ScCoBO4 (Pmc21) by PBE+U => lattice constant a 3.265 Å, lattice constant b 9.584 Å, lattice constant c 9.486 Å
L10 NiFe (P4/mmm) by TPSS => calculated band gap 0.00 eV
ordered Sn0.5Ge0.5Se (Pmc2_1, No. 26), +0.75% biaxial strain in the (001) plane by HSE06@PBE => calculated band gap 1.06 eV
Ta3VO10 (Amm2, No. 38) by PBEsol => lattice constant a 7.000 Å, lattice constant b 7.025 Å, lattice constant c 9.275 Å, density 5.489 g/cm³, mean distance to the nearest neighbour 1.821 Å
ordered Hf0.75Zr0.25O2 (Pmm2, No. 25), +1.6% biaxial strain in the (100) plane by PBEsol (remark: doubtful) => hole mass (harmonic mean over directions) 1.191 m_e
CaLa2HfZn4 (R-3m, No. 166), +2% uniaxial strain along [0001] by PBEsol => volume 22.8 Å³ per atom
Hf2ZrVO8 (Pmm2, No. 25) by rSCAN (remark: doubtful: it includes the strain energy of another functional's geometry) => formation energy -3.46 eV per atom
hexagonal CdTe by MACE-MPA-0 (machine-learned potential) (remark: without LO-TO splitting) => highest zone-center phonon 131 cm⁻¹; vs lab value: CdTe (F-43m): highest zone-centre phonon = 141 cm⁻¹ (Raman scattering)